Simulation summary

CsVN₂ (Fd3̄m), niobium substitutional on vanadium, 1 in 8
functional: r2SCAN+rVV10
calculated widest DOS gap near the Fermi level E_F: 0.864 eV
calculated energy separation between the highest filled and lowest empty states: 0.864 eV

SrBiO₃ (R3), neutral strontium-site vacancy (site 1 of 2), 30-atom cell
functional: r2SCAN
calculated widest DOS gap near the Fermi level E_F: 1.435 eV
calculated energy separation between the highest filled and lowest empty states: 0.000 eV

zinc-blende CdS (F-43m), Pb substituting for Cd, 1 in 16
functional: HSE06
calculated widest DOS gap near the Fermi level E_F: 1.736 eV
calculated energy separation between the highest filled and lowest empty states: 1.736 eV
expt.: undoped CdS (β, zincblende, F-43m): band gap = 2.5 eV

tetragonal magnesium orthotitanate, gallium substitutional on magnesium (6-fold site), 1 in 8
functional: r2SCAN
calculated widest DOS gap near the Fermi level E_F: 3.679 eV
calculated energy separation between the highest filled and lowest empty states: 0.000 eV

Ga2SnI6 (R3), Bi substituting for Sn, 1 in 4
functional: r2SCAN+rVV10
calculated widest DOS gap near the Fermi level E_F: 1.813 eV
calculated energy separation between the highest filled and lowest empty states: 0.000 eV

Mo₂SeTe₃ (P1), iodine substitutional on selenium (site 1 of 2), 1 in 4
functional: HSE06
calculated widest DOS gap near the Fermi level E_F: 0.498 eV
calculated energy separation between the highest filled and lowest empty states: 0.000 eV

Ga2Al2As3Sb (Cmm2), Ge substituting for As (site 1 of 2), 1 in 12
functional: HSE06
calculated widest DOS gap near the Fermi level E_F: 0.926 eV
calculated energy separation between the highest filled and lowest empty states: 0.000 eV

RbKMgH4 (I4mm), neutral K-on-Rb antisite, 63-atom cell
functional: DD-PBE0
calculated widest DOS gap near the Fermi level E_F: 5.718 eV
calculated energy separation between the highest filled and lowest empty states: 5.718 eV

W₂CrS₄Se₂ (P3m1)
functional: rVV10
calculated widest DOS gap near the Fermi level E_F: 0.600 eV
calculated energy separation between the highest filled and lowest empty states: 0.600 eV

1T-SnSe2 (P-3m1)
functional: r2SCAN50
calculated widest DOS gap near the Fermi level E_F: 3.372 eV
calculated energy separation between the highest filled and lowest empty states: 3.372 eV
expt.: band gap = 1.31 eV (indirect absorption edge at 5-300 K)

SiSn (P3m1), lead substitutional on tin (site 1 of 4), 1 in 16
functional: HSE06
calculated widest DOS gap near the Fermi level E_F: 0.652 eV
calculated energy separation between the highest filled and lowest empty states: 0.652 eV

RbNbCl6 (R-3m), Cs substituting for Rb, 12.5% Cs
functional: revPBE0+SOC
remark: doubtful: it relaxed to a cell whose proportions differ from the given one's by over 8%
calculated widest DOS gap near the Fermi level E_F: 4.292 eV
calculated energy separation between the highest filled and lowest empty states: 4.292 eV

In₅Ga₃P₃As₅ (Pmm2)
functional: mBJ
calculated widest DOS gap near the Fermi level E_F: 1.015 eV
calculated energy separation between the highest filled and lowest empty states: 1.015 eV

NiAs-type MgTe (P63/mmc), P substituting for Mg, 1 in 24
functional: HSE06
calculated widest DOS gap near the Fermi level E_F: 1.715 eV
calculated energy separation between the highest filled and lowest empty states: 0.000 eV
expt.: undoped MgTe (phase not stated): band gap = 3.49 eV

BS2 (P21/c)
functional: HSE06+D3(BJ)
calculated widest DOS gap near the Fermi level E_F: 3.211 eV
calculated energy separation between the highest filled and lowest empty states: 3.211 eV

sillimanite (Al₂SiO₅) (Pnma)
functional: optB88-vdW
calculated widest DOS gap near the Fermi level E_F: 5.283 eV
calculated energy separation between the highest filled and lowest empty states: 5.283 eV
expt.: band gap = 9.1 eV (single crystal, XPS valence edge plus core-level electron energy loss onset)